Crystal, Space group, Theory, Volume [Å³ per atom], measured
distrontium copper trioxide (Sr2CuO3), "Immm, orthorhombic", PET-MAD-S 1.6 (machine-learned potential), 14.5, volume = 14.54 Å³/atom (diffraction)
TiNiSi, F-43m, DFT-PBEsol, 14.0, TiNiSi (Pnma): volume = 13.19 Å³/atom (diffraction)
Zn2Cd4Se3Te3, "Cm, monoclinic", Stillinger-Weber (force field), 28.9, -
orthorhombic nickel monogermanide, "Pnma, orthorhombic", MACE-MPA-0 (machine-learned potential), 13.7, volume = 13.40 Å³/atom (diffraction)
BaSrCuWO6, "I-4, tetragonal", DFT-PBE, 13.4, -
Cd3ZnSe4, "Amm2, orthorhombic", AM05, 26.7, -
elemental bismuth-I, -, DFT-PBE, 36.9, volume = 35.39 Å³/atom (diffraction)
PdPtSi2, "Pmn21, orthorhombic", DFT-PBE, 15.2, -